Calculated properties

Q: What does DFT (PBE) give for ZrTiO4 (space group I-4m2)?
A: The volume is 13.1 Å³/atom.

Q: What does WC give for Cu3AgI4 (space group P-43m)?
A: The volume is 28.0 Å³/atom.

Task: estimate the DFT (PBE) result for TaNb2N3 (space group R32).
Answer: volume 10.9 Å³/atom

Q: What does DFT (PBE) give for CaZn2Sb2 (space group P-3m1)?
A: The volume is 26.1 Å³/atom.
When it is measured, the volume is 25.50 Å³/atom (diffraction).

Task: estimate the DFT (PBE) result for In2AlGaO6 (space group R3).
Answer: volume 11.1 Å³/atom

Q: What does MACE-MPA-0 (machine-learned potential) give for fcc Sr?
A: The volume is 54.8 Å³/atom.
Experimentally, it has a volume of 56.32 Å³/atom (diffraction).

Task: estimate the rev-vdW-DF2 result for SnGeSb4Te8 (space group C2/m).
Answer: volume 31.8 Å³/atom

Task: estimate the PET-OMAD-S (machine-learned potential) result for LaRu3SiGe (space group P6_3/mmc).
Answer: volume 16.8 Å³/atom

Task: estimate the PET-OMAD-S (machine-learned potential) result for SrPd2As2 (space group P4/nmm).
Answer: volume 19.6 Å³/atom

Q: What does r2SCAN+rVV10 give for Al2NP (space group P3m1)?
A: The volume is 14.9 Å³/atom.

Task: estimate the DFT-LDA result for Ca2SeTe (space group R-3m).
Answer: volume 27.2 Å³/atom

Q: What does DFT (PBEsol) give for hexagonal diamond Sn?
A: The volume is 34.8 Å³/atom.
Experiment gives Sn (I41/amd) a volume of 27.06 Å³/atom (298 K, diffraction).

Q: What does SevenNet-l3i5 (machine-learned potential) give for corundum-type Co2O3?
A: The volume is 9.1 Å³/atom.

Task: estimate the MEAM (force field) result for L10 NiCu (space group P4/mmm).
Answer: volume 11.4 Å³/atom

Q: What does DFT (PBEsol) give for Zr2InC MAX phase?
A: The volume is 17.9 Å³/atom.

Task: estimate the MACE-MPA-0 (machine-learned potential) result for scheelite-type CaMoO4.
Answer: volume 13.8 Å³/atom
In experiments on CaMoO4 (I41/a), the volume is 12.99 Å³/atom (298 K, diffraction).

Task: estimate the DFT (PBE) result for CdHgZr2S6 (space group R32).
Answer: volume 22.9 Å³/atom

Task: estimate the DFT (PBEsol) result for Hf2Zr2TiN5 (space group Immm).
Answer: volume 11.2 Å³/atom

Task: estimate the PET-OMat-S (machine-learned potential) result for RuIrSi4 (space group R-3m) (remark: doubtful: it relaxed to a cell whose proportions differ from the given one's by over 8%).
Answer: volume 15.5 Å³/atom

Task: estimate the SevenNet-0 (machine-learned potential) result for LiH2OCl (space group Cmcm).
Answer: volume 11.5 Å³/atom
In experiments on it, the volume is 11.10 Å³/atom (diffraction).

Q: What does DFT (PBE) give for Si4SnGe3 (space group Pm)?
A: The volume is 23.4 Å³/atom.

Q: What does DFT (PBEsol) give for InAl5N6 (space group Cm)?
A: The volume is 11.2 Å³/atom.

Q: What does DFT (PBEsol) give for TaNb3 (space group Fm-3m)?
A: The volume is 17.5 Å³/atom.

Task: estimate the SevenNet-0 (machine-learned potential) result for SnSiO4 (space group Fmmm).
Answer: volume 23.3 Å³/atom